DFT results

Crystal	Space group	Method	Atomic volume [Å³/atom]	experiment
In₂Mn₃Te₃O₁₈	#155	DFT (r2SCAN)	12	-
PbGeWO₅	#12	DFT (r2SCAN)	18	-
Cs₈HO₃	#166	r2SCAN+rVV10	45	-
W12Te2Se11S11	P31m	r2SCAN+D4	20	-
Sc₄Te₄Se	#87	DFT (r2SCAN)	27	-
ThMg₂S₄	#62	DFT (r2SCAN)	21	-
SnCo₄Pa	#160	DFT (r2SCAN)	15	-
KAgIn2S4	Pma2	r2SCAN+rVV10	28	-
MoO₂	#4	DFT (r2SCAN)	11	MoO2 (P21/c): volume = 10.83 Å³/atom (diffraction)
Nd₆La₁₃O₂₈	#166	DFT (r2SCAN)	16	-
Bi₄AgTe₃	#166	r2SCAN+D4	32	-
Ti6ReOs4Bi	P4/nmm	DFT (r2SCAN)	17	-
AlZn₂SbSe₂	#44	DFT (r2SCAN)	25	-
PbCu16Mg8Si7Se24S8	Cm	r2SCANh	21	-
Ba₈O₉	#166	DFT (r2SCAN)	21	-
MnCa₂N₃	#15	DFT (r2SCAN)	13	-